First-principles data

| Compound | Symmetry | System | Theory | Remark | Result | experiment |
|---|---|---|---|---|---|---|
| Al$_{2}$Ga$_{3}$InP$_{6}$ | Cm | - | DFT-PBE | - | CBM effective mass 0.13 mₑ | - |
| Fe | Fm-3m | - | DFT-PBEsol | doubtful | bulk elastic modulus 317 GPa | Fe (Im-3m): bulk modulus 168.3 GPa (300 K) |
| NTa | P6$_{3}$/mmc | on the lattice of ZrN | DFT-r2SCAN | - | D(E) averaged from about 0.2 eV below to about 0.2 eV above E$_{F}$ 0.242 states/eV per atom | - |
| CuLaOSe | P4/nmm | -1% biaxial strain in the (110) plane | AM05 | - | cell volume per atom 17.5 Å³/atom | unstrained CuLaOSe (P4/nmm): volume 18.19 Å³/atom (diffraction) |
| elpasolite AgCl$_{6}$Cs$_{2}$In | - | at 2 GPa | revPBE | - | cell volume per atom 29.6 Å³/atom | AgCl6Cs2In (Fm-3m) at ambient pressure: volume 28.68 Å³/atom (213 K, diffraction) |
| Al2PAs | R3m | -2.4% biaxial strain in the (0001) plane | DFT-PBE | - | cell volume per atom 21.4 Å³/atom | - |
| BaO$_{6}$SrTi$_{2}$ | Fm-3m | +1.5% uniaxial strain along [111] | DFT-PBE | - | calculated direct gap E$_{g}$,dir 1.774 eV | BaO6SrTi2 (alloy, Pm-3m): smallest direct gap 3.96 eV (film, optical transmittance) |
| spinel CdIn$_{2}$O$_{4}$ | Fd-3m | +1.5% biaxial strain in the (001) plane, other dimensions held | PET-MAD-S 1.6 (machine-learned potential) | - | E$_{strain}$ 5.500 meV/atom; mean in-plane stress σ$_{∥}$ (positive = tensile) 4.218 GPa | - |
| GeO$_{6}$Si$_{2}$ | C2 | +1.6% biaxial strain in the (010) plane | MACE-MPA-0 (machine-learned potential) | without LO-TO splitting | maximum zone-center phonon frequency (no LO-TO splitting) 1090 cm-1 | - |
| SnSiO4 | I-4 | - | PBE0 | - | calculated energy gap 5.82 eV | - |
| Mn2Al2PbSi | P4mm | spins alternating (001) planes | DFT (LDA) | - | magnetization M 0.00 μB per atom | - |
| Ga$_{2}$In$_{3}$N$_{6}$Sc | P3m1 | - | DFT-PBE | - | calculated density 5.884 g cm⁻³; mean NN distance 2.061 Å; unit-cell parameter a 3.455 Å; lattice constant c 16.73 Å; mean distance d$_{avg}$ of the 4 nearest atoms from the Sc site 2.102 Å | - |
| 4H-Ge | - | +3% biaxial strain in the (0001) plane, other dimensions held | DFT-PBEsol | - | calculated energy gap 0.00 eV | - |
| CuS$_{3}$Ta | Pnma | +2.4% biaxial strain in the (001) plane | DFT-PBEsol | - | calculated direct gap E$_{g}$,dir 0.512 eV | CuS3Ta (Pnma): optical gap 1.0 eV (roughly, at an unstated temperature, by diffuse reflectance, on a powder) |
| LaLuRb$_{2}$S$_{4}$ | C2/m | - | MACE-MPA-0 (machine-learned potential) | - | polycrystalline shear modulus in the Voigt-Reuss-Hill approximation 23.84 GPa; Young's modulus (Voigt–Reuss–Hill average) 59.24 GPa; VRH Poisson's ratio 0.243; longitudinal acoustic velocity (polycrystalline average) 3.983 km/s; transverse elastic wave velocity in the polycrystal 2.322 km/s; Debye temperature from elastic constants 250.2 K | - |
| wurtzite InP | P63mc | +2% biaxial strain in the (0001) plane, other dimensions held | HSE03 | - | calculated energy gap 1.19 eV | InP (P63mc): band gap 1.42 eV (nanostructure, 300 K, photoluminescence) |
| AlB$_{5}$N$_{6}$ | P-62m | at 1.5 GPa | HSE06@PBE | - | calculated direct gap E$_{g}$,dir 5.272 eV | - |
| HfO$_{7}$Y$_{2}$Zr | Cm | - | DFT-PBEsol | - | m$_{h}$* (harmonic average over directions) 1.708 mₑ | - |
| ordered Cd$_{0.5}$Zn$_{0.5}$O | R3m | - | DFT-PBEsol | - | cell volume per atom 13.8 Å³/atom | - |
| Au$_{8}$Eu$_{3}$Sn$_{4}$ | P6$_{3}$mc | - | PBE+U | - | magnetization M 1.43 μB per atom | - |
| ordered Sn$_{0.625}$Si$_{0.375}$ | P-43m | - | DFT-PBEsol | - | cell volume per atom 28.7 Å³/atom | - |
| Ca$_{2}$O$_{6}$TiZr | I4/m | - | rigid-ion Morse (force field) | - | cell volume per atom 12.3 Å³/atom | - |
| AlO$_{6}$Sn$_{2}$Ta | P4/mmm | - | mBJ | doubtful | CBM effective mass 0.50 mₑ | - |
| trigonal ordered In0.75Ga0.125Al0.125N | P3m1 | - | PET-OMat-S (machine-learned potential) | - | polycrystalline shear modulus in the Voigt-Reuss-Hill approximation 63.83 GPa; Young's modulus (Voigt–Reuss–Hill average) 164.9 GPa; single-crystal elastic constant C11 221.9 GPa; single-crystal elastic constant C12 98.30 GPa; single-crystal elastic constant C13 76.63 GPa; single-crystal elastic constant C33 241.3 GPa | - |